delta′-NbN, at 10 GPa
functional: revTPSS
cell volume per atom: 11 Å³ per atom
expt.: NbN (P63/mmc) at ambient pressure: volume = 10.55 Å³/atom (diffraction)

Ba2WO5 (Pnma), +2% uniaxial strain along [001]
functional: PBEsol
cell volume per atom: 15 Å³ per atom

AgAuBr2Cl2 (P-1), -1.5% biaxial strain in the (001) plane
functional: r2SCAN+D3(BJ)
cell volume per atom: 26 Å³ per atom

CaSn2S3 (P-3m1)
functional: r2SCAN
theoretical lowest direct bandgap: 0.680 eV

NbMo2 (Cmcm), at 6 GPa
functional: SevenNet-l3i5 (machine-learned potential)
cell volume per atom: 16 Å³ per atom

LaPbSbO6 (P312), at 10 GPa
functional: PBEsol
static dielectric constant ε0: 18

PbCdSTe (R3m)
functional: HISS
average electron effective mass: 0.19 m₀

MnFe2Pt (R-3m)
functional: r2SCAN
remark: not the ground state
cell volume per atom: 14 Å³ per atom

Hf2InC MAX phase, at 16 GPa
functional: HSE06
theoretical bandgap energy: 0.0 eV
expt.: Hf2InC (211 MAX phase, P63/mmc) at ambient pressure: band gap = 0 eV (a metal, no gap)

ordered Sn0.75Ge0.25S (Pm)
functional: r2SCAN
average electron effective mass: 0.31 m₀

SrNbP2O8 (C2/m)
functional: SevenNet-0 (machine-learned potential)
bulk modulus: 56 GPa

AgLaZnIn2 (I4mm)
functional: r2SCAN
basal-plane resistivity due to electron-phonon scattering at 300 K: 19.00 μΩ-cm
ρc (phonon-limited, 300 K): 31.42 μΩ-cm
electron-phonon coupling parameter: 0.466
average distance an electron travels between collisions at 300 K: 7.074 nm